DFT results

At the HSE06 level, CaMn2O4 (I41/a, No. 88) shows a calculated E_g (direct) of 3.62 eV.

Experimentally, CoAl2O4 (Fd-3m) has a band gap of 3.9 eV (powder, nanostructure, diffuse reflectance). At the HSE06 level, cobalt blue (CoAl2O4) shows a calculated E_g (direct) of 5.19 eV.

At the HSE06 level, Ir4RaS8 (C2/m, No. 12) shows a calculated E_g (direct) of 1.63 eV, a calculated E_g (with SOC) of 1.44 eV and a calculated smallest direct gap including spin–orbit coupling (SOC) of 1.55 eV.

According to HSE06, InO6TaV (C2/c, No. 15) has a calculated E_g (direct) of 2.61 eV and a calculated E_g (with SOC) of 2.61 eV.

At the HSE06 level, Na2Tl2CoF6 (C2/m) shows a calculated E_g (direct) of 3.22 eV and a calculated E_g (with SOC) of 2.82 eV.

According to HSE06, F6LuNa2 (P1, No. 1) has a calculated E_g (direct) of 2.46 eV.

At the HSE06 level, CaI4In2 (C2/m, No. 12) shows a calculated E_g (direct) of 3.04 eV, a calculated E_g (with SOC) of 2.80 eV and a calculated smallest direct gap including spin–orbit coupling (SOC) of 2.96 eV.

At the HSE06 level, falottaite (MnC2O4·3H2O) shows a calculated E_g (direct) of 4.27 eV.

According to HSE06, AgBaCoF6 (P1, No. 1) has a calculated E_g (direct) of 3.35 eV.

At the HSE06 level, ClCsO2Se (P21/m, No. 11) shows a calculated E_g (direct) of 3.26 eV and a calculated E_g (with SOC) of 3.23 eV.

According to r2SCAN+U, NaCu2AmF8 (I422) has a calculated E_g (direct) of 0.76 eV and a calculated E_g (with SOC) of 0.27 eV.

According to HSE06, NaCeOsH6 (F-43m) has a calculated E_g (direct) of 3.40 eV.

At the HSE06 level, Fe3OF5 (Pm) shows a calculated E_g (direct) of 1.04 eV.

According to r2SCAN+U+rVV10, Cl5TiTl2 (Pmmm, No. 47) has a calculated E_g (direct) of 1.72 eV and a calculated E_g (with SOC) of 1.70 eV.

According to HSE06, BeP4Si2Zn (I-4, No. 82) has a calculated E_g (direct) of 1.97 eV and a calculated E_g (with SOC) of 1.95 eV.

According to HSE06, calcium chromate (CaCrO4) (Cmcm, No. 63) has a calculated E_g (direct) of 3.68 eV and a calculated E_g (with SOC) of 3.68 eV.

At the HSE06 level, IrLaO6Rh (P-31c, No. 163) shows a calculated E_g (direct) of 1.20 eV.

According to HSE06, BaCrO6Se (C2, No. 5) has a calculated E_g (direct) of 2.89 eV.

At the HSE06 level, Ba4O12Ti3Zr (R-3m, No. 166) shows a calculated E_g (direct) of 3.64 eV and a calculated E_g (with SOC) of 3.64 eV.

At the HSE06 level, Ag2F8InLa (P2/m, No. 10) shows a calculated E_g (direct) of 3.77 eV and a calculated E_g (with SOC) of 3.60 eV.

According to HSE06, BaSiSr (Pnma, No. 62) has a calculated E_g (direct) of 0.91 eV and a calculated E_g (with SOC) of 0.91 eV.

According to HSE06, C4CoKO4 (C2/c, No. 15) has a calculated E_g (direct) of 5.00 eV and a calculated E_g (with SOC) of 4.99 eV.

According to HSE06, Cs2NaCo(CN)6 (P21/c) has a calculated E_g (direct) of 6.88 eV and a calculated E_g (with SOC) of 6.85 eV.

According to HSE06, Li2Mo(PO4)2 (Cc) has a calculated E_g (direct) of 1.90 eV.

According to HSE06, Cl8H2IrRb (P-1, No. 2) has a calculated E_g (direct) of 1.23 eV.

At the HSE06 level, C4H14N16O2 (P-1, No. 2) shows a calculated E_g (direct) of 4.49 eV and a calculated E_g (with SOC) of 4.49 eV.

According to r2SCAN+rVV10, Ga2SnSe4 (Cccm) has a calculated E_g (direct) of 1.70 eV and a calculated E_g (with SOC) of 1.59 eV.

At the HSE06 level, Cu2Na2Se4U (C2/m, No. 12) shows a calculated E_g (direct) of 1.74 eV.

When F2O3Sr2Ti (P4/nmm) is measured, the band gap is 3.36 eV (powder, 295 K, diffuse reflectance). At the HSE06 level, F2O3Sr2Ti (P4/nmm, No. 129) shows a calculated E_g (direct) of 4.71 eV and a calculated E_g (with SOC) of 3.96 eV.

According to HSE06, double perovskite BiCl6Cs2Cu has a calculated E_g (direct) of 3.19 eV, a calculated E_g (with SOC) of 1.55 eV and a calculated smallest direct gap including spin–orbit coupling (SOC) of 2.09 eV.

According to HSE06, FInNa2O2 (Pmmn, No. 59) has a calculated E_g (direct) of 3.60 eV and a calculated E_g (with SOC) of 3.60 eV.

According to HSE06, SnTeS4 (C2/m) has a calculated E_g (direct) of 1.65 eV, a calculated E_g (with SOC) of 1.15 eV and a calculated smallest direct gap including spin–orbit coupling (SOC) of 1.61 eV.